DFT results

- HgSe [I4/mmm]: DFT (LDA) formation energy per atom -0.07 eV/atom [experiment: HgSe (cubic, F-43m): formation enthalpy = -0.306 eV/atom]
- Heusler YPd2Sb: DFT (r2SCAN) formation energy per atom -0.91 eV/atom
- Li2ZnGeS4 [Pmn21, No. 31]: PET-OMAD-S (machine-learned potential) formation energy per atom -0.91 eV/atom
- Sr3SnGe5P6 [Cm, No. 8]: DFT (PBEsol) formation energy per atom -0.46 eV/atom
- Sr2CuPd3P4 [P-4m2, No. 115]: PET-OMat-S (machine-learned potential) formation energy per atom -0.74 eV/atom
- Zr4AgIn3 [P4/mmm]: r2SCAN+SOC formation energy per atom -0.34 eV/atom
- Fe2Ni9Si [P4/mmm]: rVV10 formation energy per atom -0.17 eV/atom
- MgTi3Pt4 [R-3m, No. 166]: DFT (PBEsol) formation energy per atom -0.84 eV/atom
- LiScPb2O6 [R3, No. 146]: DFT (LDA) (remark: doubtful: it includes the strain energy of another functional's geometry) formation energy per atom -1.99 eV/atom
- Mg3Pd4Hg2 [P-3m1]: optB86b-vdW (remark: doubtful: it includes the strain energy of another functional's geometry) formation energy per atom -0.46 eV/atom
- Ba2In [P-62m, No. 189]: PET-OMAD-S (machine-learned potential) formation energy per atom -0.31 eV/atom
- GeSb2Se2Te2 [R-3m]: DFT (PBEsol) formation energy per atom -0.02 eV/atom
- Ru4IrNiAl6 [P4mm]: MS-B86bl (remark: doubtful: it includes the strain energy of another functional's geometry) formation energy per atom -0.78 eV/atom
- Ba2Zn7Ga [P-4m2, No. 115]: DFT (r2SCAN) formation energy per atom -0.23 eV/atom
- YbZnSbF [P4/nmm, No. 129]: DFT (r2SCAN) formation energy per atom -2.10 eV/atom
- Pd3InSnBi [R3, No. 146]: DFT (LDA) (remark: doubtful: it includes the strain energy of another functional's geometry) formation energy per atom -0.31 eV/atom
- Ta2PtSiGe [I4/m, No. 87]: PET-OMat-S (machine-learned potential) formation energy per atom -0.34 eV/atom
- WAu5 [Cmmm, No. 65]: PET-OMat-S (machine-learned potential) formation energy per atom 0.34 eV/atom
- Cs2SCl2Br4 [I4/mmm]: PET-MAD-S 1.6 (machine-learned potential) formation energy per atom -1.15 eV/atom
- CeCu3B2 [P6/mmm, No. 191]: PET-OMat-S (machine-learned potential) formation energy per atom 0.12 eV/atom
- Pd2Ga [C2/m, No. 12]: PET-OMat-S (machine-learned potential) formation energy per atom -0.58 eV/atom [experiment: Pd2Ga (Pnma): formation enthalpy = -193.2 kJ/mol (powder, direct synthesis calorimetry)]
- RuCu2 [P-3m1, No. 164]: mBEEF formation energy per atom 0.21 eV/atom
- Sc2CoGaGe [C2/m, No. 12]: r2SCAN+rVV10 (remark: doubtful: it includes the strain energy of another functional's geometry) formation energy per atom -0.70 eV/atom
- CPb3 [Pmmn, No. 59]: DFT (PBEsol) formation energy per atom 0.88 eV/atom
- Mo7Co6 [R-3m, No. 166]: r2SCAN+rVV10 formation energy per atom 0.09 eV/atom
- La2STeH2 [P-3m1]: DFT (PBEsol) formation energy per atom -1.49 eV/atom
- K2InYI6 [R3, No. 146]: rSCAN (remark: doubtful: it includes the strain energy of another functional's geometry) formation energy per atom -1.55 eV/atom
- Ti2Co2Al [Immm]: SevenNet-0 (machine-learned potential) formation energy per atom -0.53 eV/atom
- IrPd2NiSi4 [Pm]: hybrid DFT (HSE06) (remark: doubtful: it includes the strain energy of another functional's geometry) formation energy per atom -0.66 eV/atom
- SrCaMgIn7 [P-4m2, No. 115]: DFT (PBEsol) formation energy per atom -0.29 eV/atom
- Au4Ag2Sn3 [C2/m, No. 12]: DFT (r2SCAN) formation energy per atom -0.03 eV/atom
- Zn3PbTe4 [Pm-3m]: DFT (PBEsol) formation energy per atom -0.12 eV/atom